HSE gives hexagonal Zn2Sn3O8 (space group P63mc, hexagonal) a calculated widest DOS gap near the Fermi level E_F of 3.158 eV and a calculated HOMO-LUMO gap of 3.158 eV.
GGA-PBEsol predicts that carbon substituting for nitrogen (CN) (next to 4 Al) in trigonal GaAl2N3 (space group P3m1, trigonal) (1 in 12) (remark: doubtful: the moment doesn't fit the electron count, so bands are partly filled on this k-mesh) has a calculated widest DOS gap near the Fermi level E_F of 2.197 eV and a calculated HOMO-LUMO gap of 0.000 eV. Experiment gives GaAl2N3 (alloy, P63mc) a band gap of 4.87 eV (film, optical transmittance and reflectance).